Simulation summary

A neutral missing strontium atom (v_Sr) in Sr₂TiNbO₆ (strontium titanium niobium oxide) (I4/m) (30 atoms/cell) was studied in PBE, where its mean outward shift of the defect site's first shell of neighbours equals 0.048 Å and its largest shift of a host atom equals 0.215 Å.
Within PBEsol, NaGe₅ (sodium germanide) (P4̄2₁m) is found to have a density of states within about 0.4 eV of the Fermi level of 0.200 states/eV per atom.
Within PET-OMat-S (machine-learned potential), a neutral N vacancy in spinel Sn3N4 (Fd-3m) (28-atom cell, Sn-rich) is found to have a defect formation energy of 1.25 eV.
A neutral lattice vacancy (v_C) (site 2 of 2) in hexagonal graphite (carbon) (48 atoms/cell) was studied in HSE06 (remark: doubtful), where its net spin moment of the cell equals 0.500 μB and its largest spin moment on one atom equals 0.038 μB.
The (010) face of PdNiTe₄ (palladium nickel telluride) (C2/m) (8.0 Å slab) was studied in PBEsol, where its work function equals 4.75 eV.
Within vdW-DF-C09, SiV₂MoO₁₀ (P4̄) is found to have a hole mass (harmonic mean over directions) of 2.247 m_e.
Within r²SCAN, the (100) face of HfTi₅N₆ (hafnium titanium nitride) (C2/m) (13.5 Å slab) (remark: doubtful: it includes the strain energy of another functional's geometry) is found to have a surface energy of 2.95 J/m².
Within rVV10, Ge₄SSeTe₂ (Pm) is found to have a lattice constant a of 4.591 Å, a lattice constant b of 4.064 Å and a lattice constant c of 11.61 Å.
Within r²SCAN, a lead atom occupying an indium lattice site (Pb_In) in ordered In₀.₅Ga₀.₅Sb (P3m1) (1-in-9 replacement) is found to have a lattice constant a of 4.500 Å, a lattice constant c of 7.396 Å, a mean distance from the doped site to its 4 nearest neighbours of 2.920 Å and a change in volume per atom of 1.105 %.
Within PBEsol, La₅Sn₃Cl (lanthanum tin chloride) (P6₃/mcm) is found to have a volume of 29.6 Å³ per atom. When it is measured, the volume is 30.57 Å³/atom (diffraction).
Ag₃Cu₅O₄ (silver copper oxide) (Cm) was studied in r²SCAN, where its calculated widest gap near the Fermi level equals 0.480 eV and its calculated gap between filled and empty levels equals 0.480 eV.
Within r²SCAN, neutral nickel on the silicon site (Ni_Si) (next to 2 Co, 4 Si and 2 Ti) in Ti₂CoNiSi₈ (titanium cobalt nickel silicide) (Cmmm) (relative to the pure elements, supercell of 24 atoms) is found to have a defect formation energy of 0.96 eV.
Sn₂Zr₂S₇Se (P3m1) was studied in PBE (remark: doubtful: it includes the strain energy of another functional's geometry), where its energy of formation equals -0.92 eV per atom.
K3LiNb4O12 (R3m) was studied in PBEsol, where its hole mass (harmonic mean over directions) equals 1.559 m_e and its energy of mixing from LiNbO3 and KNbO3 in the R3c structure equals 28.43 meV/atom.
Ga₃AlIn₂Y₂O₁₂ (R3) was studied in PBE (remark: doubtful: it includes the strain energy of another functional's geometry), where its energy of formation equals -2.21 eV per atom.
Within PBEsol, a chlorine atom occupying an oxygen lattice site (Cl_O) (4-fold site) in perovskite lanthanum lutetium oxide (Cl doping level: 8.33%) is found to have a lattice constant a of 5.882 Å, a lattice constant b of 8.803 Å, a lattice constant c of 5.943 Å, a mean distance from the doped site to its 4 nearest neighbours of 2.741 Å and a change in volume per atom of 6.890 %.